At the DFT (r2SCAN) level, the Sc-Nb-Ni compound ScNbNi<sub>6</sub> [Pmm2, #25] shows a volume per atom of 12.3 Å³/atom.
At the DFT (r2SCAN) level, Fe2Al [I4/mmm] shows a volume per atom of 12.4 Å³/atom.
At the vdW-DF3-opt2 level, CaGaCl3 [R-3] shows a volume per atom of 28.8 Å³/atom.
According to r²SCAN+rVV10, Sr<sub>8</sub>H<sub>8</sub>I<sub>5</sub>Br<sub>3</sub> [Pm, #6] has a volume per atom of 24.1 Å³/atom.
According to DFT (r2SCAN), Li15Ca5YF28 [P4mm] has a volume per atom of 10.1 Å³/atom.
According to hybrid DFT (HSE06), Mg4P2Te [I-4m2] has a volume per atom of 25.1 Å³/atom.
As measured, TlSbSe2 (Cmmm) has a volume of 28.21 Å³/atom (diffraction). At the DFT (r2SCAN) level, TlSbSe<sub>2</sub> [R-3m, #166] shows a volume per atom of 28.8 Å³/atom.
According to DFT (r2SCAN), ThRe2Si2 [Imma] has a volume per atom of 17.9 Å³/atom.